First-principles data

GGA-PBEsol gives InVCSn (#156) (remark: doubtful: it includes the strain energy of another functional's geometry) a formation enthalpy of 0.73 eV per atom.
GGA-PBEsol predicts that InGaAl₂P₄ (#25) has a formation enthalpy of -0.43 eV per atom.
GGA-PBEsol predicts that bismuth dioxide (#136) (uniaxial strain ε = +1.2% along [001]) has a calculated band gap Eg of 0.00 eV. In experiments on unstrained BiO2 (monoclinic, C2/c), the optical gap is 2.0 eV (powder, UV-Vis diffuse reflectance).
rev-vdW-DF2 gives Bi2FeAlO6 (Pmm2) (+2% biaxial strain in the (001) plane, other dimensions held) (remark: not the ground state) a maximum site-projected spin moment of 3.901 μB, a strain energy per atom of 9.221 meV per atom and an average in-plane stress (σxx + σyy)/2 (tensile > 0) of 5.891 GPa.
GGA-PBE gives InGa₂As₃ (#156) (pressurized to 1.5 GPa) a mean atomic volume of 25.6 Å³/atom.
GGA-PBE gives HfWTiO₆ (#44) a mean atomic volume of 10.2 Å³/atom.
PBE+U gives LiCrAs2O7 (C2) a magnetic moment of 0.27 Bohr magnetons per atom.
GGA-PBE predicts that Pd₂Ni₂GeSi₃ (#6) (biaxial ε∥ = -1%, (001) plane) has a mean atomic volume of 14.0 Å³/atom.
MACE-MPA-0 (machine-learned potential) gives HfW (#166) a total-energy difference E − E_P4/mmm of 26.67 meV per atom.
PBE0@PBE gives MgZn5O6 (Cm) a calculated Eg (direct) of 3.531 eV.
GW (G₀W₀@PBE) gives Al₂AsSb (#115) a calculated Eg (direct) of 1.366 eV.
PBE+U predicts that K2FeGe2O6 (C2221) has a magnetic moment of 0.36 Bohr magnetons per atom.
r²SCAN predicts that MgYV₂O₆ (#4) has a maximum site-projected spin moment of 1.720 μB.
GGA-PBE predicts that a sheet of CuBr has a calculated Eg (direct) of 1.636 eV.
GGA-PBEsol predicts that La₂ScAlO₆ (#123) has an isotropic shear modulus μ (Hill approximation) of 115.1 GPa, a Young's modulus E in the Hill approximation of 287.1 GPa, an elastic stiffness coefficient c11 of 347.2 GPa, an elastic stiffness coefficient c12 of 126.3 GPa and an elastic stiffness coefficient c13 of 100.4 GPa.
GFN1-xTB (tight binding) gives HfTi₃VN₅ (#8) (biaxial ε∥ = +1%, (100) plane) a mean atomic volume of 8.9 Å³/atom.
vdW-DF-C09 predicts that TlRbH₂ (#123) has a bulk elastic modulus of 22 GPa.
PBE+D3(BJ) gives Al4SbPS3 (P-6m2) a calculated band gap Eg of 0.00 eV.
SevenNet-0 (machine-learned potential) predicts that YbSnWO₆ (#99) (pressurized to 6 GPa) has a mean atomic volume of 13.4 Å³/atom.
GGA-PBEsol predicts that In₃AlO₆ (#146) (uniaxial strain ε = +0.75% along [11̄00]) has a strain energy per atom of 0.408 meV per atom and a σ (uniaxial, tension positive) of 1.647 GPa.
GGA-PBE predicts that GaAlN₂ (#156) (P3m1 site ordering, fraction of unlike pairs = 17%) has a unit cell dimension a of 3.173 Å, a cell length c of 15.41 Å, a mass per unit volume of 4.626 g/cm³ and an average nearest-neighbor distance of 1.926 Å.
GGA-PBE predicts that Bi₂RuAlO₆ (#87) has a mass per unit volume of 9.058 g/cm³, an average nearest-neighbor distance of 2.039 Å, a unit cell dimension a of 5.452 Å, a cell length c of 7.918 Å and a mean distance between the bismuth site and the 8 closest atoms of 2.593 Å.
GGA-PBEsol predicts that HZO (#115) (remark: doubtful: it includes the strain energy of another functional's geometry) has a formation enthalpy of -3.72 eV per atom.
HSE gives Bi2Sb4Te9 (P-3m1) (-1.5% biaxial strain in the (0001) plane) a calculated Eg (direct) of 0.566 eV.
DFT-LDA gives InGaPAs (#115) (biaxial ε∥ = -0.75%, (001) plane) a mean atomic volume of 23.3 Å³/atom.
DFT-LDA predicts that InGaSe2 (P-3m1) (+1.2% biaxial strain in the (0001) plane) has a strain energy per atom of 2.042 meV per atom and an average in-plane stress (σxx + σyy)/2 (tensile > 0) of 1.157 GPa.
GLLB-SC predicts that Sn₂Si₃Ge₅ (#5) (uniaxial strain ε = -3% along [100]) has a calculated Eg (direct) of 0.912 eV.
DFT-LDA predicts that monoclinic silver(II) oxide (remark: doubtful) has a formation enthalpy of -0.33 eV per atom. Measurements on it find a formation enthalpy of -12 kJ/mol (at 298 K).
MACE-MPA-0 (machine-learned potential) gives TaNb2VC2 (Cm) (remark: without LO-TO splitting) a highest phonon wavenumber at q = 0 (without LO–TO splitting) of 582 1/cm.
r2SCAN+rVV10 predicts that HfZrSe₄ (#166) has a mean atomic volume of 21.9 Å³/atom.
GGA-PBEsol predicts that W₃Mo₂ (#69) (biaxial ε∥ = -1%, (001) plane) has a unit cell dimension a of 3.114 Å, a b-axis length of 4.407 Å, a cell length c of 22.45 Å, a mass per unit volume of 16.03 g/cm³, an average nearest-neighbor distance of 2.698 Å and a min. Mo–1NN distance of 2.698 Å.
GGA-PBEsol predicts that TaNbAsP (#44) (biaxial ε∥ = +1%, (001) plane) has a D(E) averaged from about 0.2 eV below to about 0.2 eV above EF of 0.172 states/eV per atom.